Computed values

Within HSE, cubic perovskite MgSnO3 is found to have a calculated smallest direct gap of 3.667 eV.

KAu (space group #187) was studied in GGA-PBEsol, where its calculated smallest direct gap equals 1.992 eV.

Within B1WC, RbKAg2Te2 (space group P-3m1) is found to have a calculated smallest direct gap of 1.401 eV.

Within WC, CsSrAs (space group #129) is found to have a calculated smallest direct gap of 1.024 eV.

Within rVV10, In2TeS4 (space group C2/m) is found to have a calculated smallest direct gap of 1.005 eV.

Within LDA, double perovskite NaBa2O6I is found to have a calculated smallest direct gap of 2.450 eV.

RbGeSbBr6 (space group #149) (+2% uniaxial strain along [0001], other dimensions held) was studied in HSE, where its calculated smallest direct gap equals 3.452 eV.

Within HISS, MgHg2Te3 (space group #119) (on the lattice of CdHg2Te3) is found to have a calculated smallest direct gap of 1.112 eV.

Ra2LaAsO6 (space group Fm-3m) was studied in optB88-vdW, where its calculated smallest direct gap equals 3.291 eV.

Ga3AlP4 (space group P-4m2) (+0.75% biaxial strain in the (001) plane) was studied in r²SCAN, where its calculated smallest direct gap equals 1.830 eV.

In experiments on unstrained MgGa2Se4 (defect chalcopyrite-like, tetragonal, I-4), the band gap is 2.96 eV (powder, 300 K, UV-Vis-NIR diffuse reflectance). MgGa2Se4 (space group #121) (on the lattice of MgAl2Se4) was studied in Hartree-Fock, where its calculated smallest direct gap equals 8.415 eV.

Within ωB97X, Al2BP3 (space group #44) is found to have a calculated smallest direct gap of 6.802 eV.

Within TASK, ordered Cd0.5Zn0.5S0.75Se0.25 (space group #25) is found to have a calculated smallest direct gap of 2.681 eV.

Within B1WC, B4PAsSb2 (space group #25) (at 6 GPa) is found to have a calculated smallest direct gap of 1.024 eV.

SrCa4O5 (space group C2/m) (+1.6% biaxial strain in the (001) plane) was studied in HSE, where its calculated smallest direct gap equals 5.477 eV.

Within MS1, Li2TaBiO6 (space group R3) is found to have a calculated smallest direct gap of 1.962 eV.